According to SevenNet-l3i5 (machine-learned potential), GeSnO4 (Cmmm) (+1.5% uniaxial strain along [010]) has a V/N of 11.3 Å^3/atom.
At the HSE06 level, PbBi2HfO6 (R32) (at 6 GPa) shows a computed bandgap energy of 1.60 eV.
According to LAK, Mg14SnSb (Amm2) (+2.4% biaxial strain in the (001) plane) has a density of states within about 0.4 eV of the Fermi energy of 0.363 states/eV per atom.
At the r²SCAN level, magnesium monoxide shows a m_e* of 0.37 m₀.
According to PBE, orthorhombic AsBCrFe (Pmn2₁) (in the CrFeBP lattice) has a density of states within about 0.2 eV of the Fermi energy of 0.571 states/eV per atom, a degree of spin polarisation around E_F of -15.63 % and a largest on-site spin moment of 1.152 μB.
According to PBE, monoclinic N₄PbSi₂ (P2₁/m) (remark: doubtful: it includes the strain energy of another functional's geometry) has an E_f of -0.16 eV atom⁻¹.
At the PBE level, cubic bismuth monoselenide (Fm3̄m) (at 3 gigapascals) shows a unit-cell parameter a of 6.064 Å, a mass per unit volume of 8.579 g cm⁻³, a nearest-neighbor distance averaged over all atoms of 3.032 Å, a minimum first-shell coordination distance d_min of Bi of 3.032 Å, a maximum distance from Bi to its first-shell neighbors of 3.032 Å and a ΔV/V of -4.747 %. When BiSe (P-3m1) at ambient pressure is measured, the density is 7.98 g/cm³. When BiSe (halite, Fm-3m) at ambient pressure is measured, a = 5.99 Å (298 K).
At the PBE level, rhombohedral Ba₂LaO₆Ru (R3̄) (at 10 gigapascals) shows a largest on-site spin moment of 1.971 μB. When Ba2LaO6Ru (P-1) at ambient pressure is measured, the ordered moment is 1.96 μB (powder, for Ru, neutron diffraction).
According to PBE+D3(BJ), 1T-platinum(IV) selenide (P3̄m1) ((0001) in-plane biaxial strain of -3%) has a unit-cell parameter a of 3.659 Å, a cell parameter along the c axis of 5.043 Å, a mass per unit volume of 10.03 g cm⁻³, a nearest-neighbor distance averaged over all atoms of 2.504 Å, a minimum first-shell coordination distance d_min of Se of 2.504 Å and a maximum distance from Se to its first-shell neighbors of 2.504 Å. When unstrained PtSe2 (P-3m1) is measured, the density is 9.53 g/cm³. When unstrained PtSe2 (trigonal, C6, P-3m1) is measured, a = 3.724, c = 5.062 Å.
According to revTPSS, Ba4ScNbSe8 (C2/m) (remark: doubtful: it includes the strain energy of another functional's geometry) has an E_f of -1.71 eV atom⁻¹.
According to PBEsol, Ag3Sb (P-6m2) has a V/N of 19.2 Å^3/atom. When Ag3Sb (Pmm2) is measured, the volume is 18.93 Å³/atom (diffraction).
At the rev-vdW-DF2 level, a sheet of TiSn2SSe5 (remark: doubtful) shows a work function of 5.97 eV.
At the PET-OMat-S (machine-learned potential) level, rhombohedral C₂CrTi (R3̄m) ((0001) in-plane biaxial strain of +1.5%) shows a ΔE vs. the undeformed cell of 5.795 meV/atom and a mean in-plane stress σ_∥ (positive = tensile) of 6.500 GPa.
According to PBE, orthorhombic ordered Zr₀.₅Ti₀.₅O₂ (Cmmm) ((100) in-plane biaxial strain of +0.8%) has a computed smallest direct gap of 2.275 eV. Experiment gives unstrained Zr0.5Ti0.5O2 (alloy, Pbcn) a band gap of 3.65 eV (diffuse reflectance at room temperature).
According to rVV10, monoclinic Br₂Cl₂MnZn (C2/m) (remark: doubtful) has a hole eff. mass (directional harmonic avg.) of 1.197 m₀.
According to LDA, tetragonal ordered Hf₀.₂Zr₀.₈O₂ (I4/m) has a m_e* of 0.81 m₀.